First-principles data

trigonal hafnium titanium molybdenum nitride HfTi2Mo3N6 in P3m1, trigonal was studied in SevenNet-l3i5 (machine-learned potential) (remark: doubtful: it relaxed to a cell whose proportions differ from the given one's by over 8%), where its wavenumber of the lowest-lying optical phonon at the Brillouin zone centre (negative if imaginary) equals -62.62 cm^-1.
orthorhombic ordered AlP0.25As0.5Sb0.25 in Pmm2, orthorhombic was studied in MACE-MPA-0 (machine-learned potential) (remark: without LO-TO splitting), where its highest optical phonon frequency at Γ equals 383 cm^-1.
Experimentally, Al0.5In0.5N (alloy, wurtzite, P63mc) has an optical gap of 2.56 eV (film, sputtered on sapphire, degenerate n-type 10^20-10^21 cm-3, Burstein-Moss shifted). Within HSE06@PBE, rhombohedral ordered Al0.5In0.5N in R3m, rhombohedral (biaxially strained by +1% in the (0001) plane) is found to have a computed lowest direct bandgap of 1.905 eV.
Within HSE06 hybrid DFT, monoclinic BiSbSeTe2 in C2/m, monoclinic (biaxially strained by +1.5% in the (100) plane) (remark: doubtful: the step to a band edge, which was taken from another method's bands, may not hold here) is found to have a computed bandgap of 0.0 eV.
In the lab, Si0.5Ge0.5 (alloy, amorphous) shows an optical gap of 1.45 eV (film, hydrogenated a-Si,Ge:H, about 50 at.% Ge, glow discharge, Tauc plot). wurtzite Si0.5Ge0.5 (-1.5% [1-100] uniaxial strain) was studied in HSE06 hybrid DFT, where its computed bandgap equals 0.8 eV.
Within GGA-PBEsol, tetragonal barium tantalum tin oxide Ba2TaSnO6 in P4/mmm, tetragonal is found to have a V/N of 15 A^3/atom.
Within GGA-PBEsol, WSiO4 in F-43m (remark: without LO-TO splitting) is found to have a highest optical phonon frequency at Γ of 1066 cm^-1.
Within GGA-PBEsol, tetragonal magnesium cadmium manganese telluride MgCd2Mn3Te6 in P4/mmm, tetragonal (P = 1 GPa) is found to have a magnetic moment of 1.2 Bohr magnetons per atom.
Within SevenNet-0 (machine-learned potential), orthorhombic LuMnCo intermetallic in Imma, orthorhombic (remark: not the ground state) is found to have a wavenumber of the lowest-lying optical phonon at the Brillouin zone centre (negative if imaginary) of -27.09 cm^-1.
Within DFT-LDA, GeSi4C5 in I-4m2 (+0.8% biaxial strain in the (001) plane) is found to have an energy relative to the unstrained structure of 1.743 meV/atom and a mean in-plane stress σ_∥ (positive = tensile) of 3.368 GPa.
In the lab, unstrained Si (4-layer polytype, P63/mmc) shows a band gap of 1.2 eV (optical transmission). hexagonal diamond Si (+1% [1-100] uniaxial strain) was studied in GW (G0W0 from PBE), where its computed bandgap equals 0.8 eV.
orthorhombic vanadium niobium oxide VNbO4 in Cmmm, orthorhombic (biaxially strained by +2% in the (100) plane) was studied in GGA-PBE, where its unit-cell parameter a equals 6.575 Å, its unit-cell parameter b equals 6.865 Å, its lattice parameter c equals 3.062 Å, its theoretical density equals 4.994 g/cc, its mean nearest-neighbour (NN) spacing equals 2.010 Å and its shortest V–X distance (X in the first shell) equals 2.000 Å.
Ba3La2S6 in I4/mmm was studied in GGA-PBEsol, where its effective mass of electrons equals 0.45 mₑ.
Within LAK, cubic SnPb3 intermetallic in Fm-3m, cubic (same cell size and shape as ZnPb3) (remark: doubtful) is found to have a Fermi velocity averaged over the Fermi surface of 11.01 10⁵ m/s.
Within PBE+U, rhombohedral ScLaBiFeO6 in R3, rhombohedral (remark: not the ground state) is found to have a magnetic moment of 0.5 Bohr magnetons per atom.
Within GGA-PBEsol, a 2D sheet of hafnium vanadium selenide Hf2VSe6 (strained -2.4% along both in-plane axes) is found to have a magnetic moment of 0.1 Bohr magnetons per atom.
tetragonal MnCoAl2 intermetallic in P4/mmm, tetragonal was studied in GGA-PBEsol, where its V/N equals 12 A^3/atom.
orthorhombic ordered Ca0.5Sr0.5SnO3 in Amm2, orthorhombic was studied in MACE-MPA-0+D3(BJ) (machine-learned potential) (remark: without LO-TO splitting), where its highest optical phonon frequency at Γ equals 764 cm^-1.
Within PET-OMat-S (machine-learned potential), Al2B2N3As in Pmm2 is found to have a V/N of 10 A^3/atom.
tetragonal copper gallium thallium sulfide Cu2GaTlS4 in I-4, tetragonal was studied in MACE-MPA-0+D3(BJ) (machine-learned potential), where its elastic stiffness c44 equals 33.29 GPa, its isotropic Poisson ratio (VRH) equals 0.356, its longitudinal sound speed in the polycrystalline material equals 4.343 km/s, its transverse wave speed c_T in a polycrystalline solid equals 2.054 km/s and its elastic Debye temperature θ_D equals 253.1 K.
monoclinic ordered Ga0.375Al0.625N in Pm, monoclinic was studied in SevenNet-0 (machine-learned potential), where its V/N equals 11 A^3/atom.
Within GGA-PBEsol, tetragonal zirconium tantalum cobalt silicide ZrTaCoSi2 in I-4m2, tetragonal (-3% biaxial (001) strain at constant perpendicular cell length) is found to have a magnetic moment of 0.3 Bohr magnetons per atom.
Experiment gives Bi (R-3m) a volume of 35.07 Å³/atom (78 K, diffraction). Within DFT-LDA, simple cubic Bi in Pm-3m, cubic is found to have a V/N of 33 A^3/atom.
KAgIn2S4 in I-4 was studied in DFT-LDA (remark: doubtful: it includes the strain energy of another functional's geometry), where its E_f equals -0.7 eV per atom.